Computed values

Na$_2$MnI$_5$Br (space group No. 107); PET-OMat-S (machine-learned potential); volume 42.0 Å³ per atom
Ag2CuSbO4 (space group P1), cell parameters taken from Ag2CuAsO4; DFT (r2SCAN) (remark: doubtful: so small a gap may close between the k-points); theoretical band gap 0.03 eV
RbAlPH (space group P63mc); HSE06+BSE; refractive index at 589 nm with excitons 2.644
In$_2$S$_2$Se (space group No. 44); DFT (PBEsol); lowest optical phonon at the zone centre (negative if imaginary) 10.01 cm⁻¹
iridium oxide (space group No. 136); r²SCAN+D3(BJ)-ATM; volume 10.6 Å³ per atom [measured: volume = 10.68 Å³/atom (diffraction)]
CoSnCl$_5$F (space group No. 1), under an applied pressure of 1 GPa; hybrid DFT (HSE06); net magnetic moment 0.38 μB per atom
VRhSb (space group No. 216), under an applied pressure of 7.5 GPa; DFT (PBEsol); volume 17.3 Å³ per atom
TaAgCu$_4$ (space group No. 216); r²SCAN+rVV10; formation energy 0.10 eV per atom
Si2CN4 (space group Aea2), +0.75% shear strain between [001] and [100]; GFN1-xTB (tight binding); energy relative to the unstrained cell 0.138 meV/atom; shear stress 0.412 GPa
SrCu$_2$Te$_2$ (space group No. 139); DFT (PBEsol) (remark: doubtful: the gap is so narrow that the bands may be inverted); hole mass (harmonic mean over directions) 0.415 m_e
GaAl$_2$P$_2$As (space group No. 156), -1% axial strain in the [11-20] direction; DFT (r2SCAN); mean transverse strain 0.235 %
CsNdS2 (space group P63/mmc), at 3 GPa; LDA+U; volume 27.3 Å³ per atom
Ni2GeSi (space group Pmn21); SCAN; formation energy -0.43 eV per atom
V$_6$RhCo (space group No. 200); DFT (r2SCAN); resistivity at 300 K 24.6 μΩ cm
WV$_3$N$_4$ (space group No. 25); MACE-MPA-0 (machine-learned potential); bulk modulus 292 GPa
CuAl$_4$InO$_8$ (space group No. 160), keeping the CuAl$_4$GaO$_8$ lattice; HSEsol (remark: without LO-TO splitting); highest zone-center phonon frequency 832 cm⁻¹
GdSiO (space group No. 12), -2% axial strain in the [11-20] direction; r²SCANh; volume 17.6 Å³ per atom
nickel disilicide (space group No. 225), +3% [110] uniaxial strain, lateral dimensions fixed; r²SCAN+rVV10; density of states within about 0.2 eV of the Fermi level 0.279 states/eV per atom; mean Fermi velocity 6.589 10⁵ m/s; Drude plasma energy (mean over directions) 5.396 eV; resistivity times mean free path, ρλ (mean over directions) 13.70 10⁻¹⁶ Ω m²; energy relative to the unstrained cell 8.668 meV/atom; uniaxial stress, positive in tension 7.101 GPa [measured: unstrained NiSi2 (Fm-3m): plasma energy = 4.6 eV (Drude fit to optical constants)]
TiSnO4 (space group I-4m2); AM05; energy of mixing from TiO2 and SnO2 in the I41/amd structure 51.71 meV/atom
Ge$_3$C (space group No. 164), keeping the Si$_3$C lattice; hybrid DFT (HSE06) (remark: without LO-TO splitting); highest zone-center phonon frequency 760 cm⁻¹
RbKCd$_2$Sb$_2$ (space group No. 164); DFT (PBEsol); shear modulus (Hill average) 15.74 GPa; Young's modulus (Hill average) 38.67 GPa; elastic constant C11 75.27 GPa; elastic constant C12 28.25 GPa; elastic constant C13 8.13 GPa; elastic constant C33 21.64 GPa
ordered GeS$_{0.25}$Se$_{0.75}$ (space group No. 166); hybrid DFT (HSE06); volume 21.7 Å³ per atom
Sn$_2$TaNbO$_7$ (space group No. 8), +3% [001] uniaxial strain, lateral dimensions fixed; DFT (PBEsol) (remark: without LO-TO splitting); highest zone-center phonon frequency 810 cm⁻¹
MgTiPtCu (space group No. 216); PET-OMat-S (machine-learned potential); shear modulus (Hill average) 42.65 GPa; Young's modulus (Hill average) 115.0 GPa; elastic constant C11 150.8 GPa; elastic constant C12 114.3 GPa; elastic constant C44 74.38 GPa; Poisson's ratio (Hill average) 0.348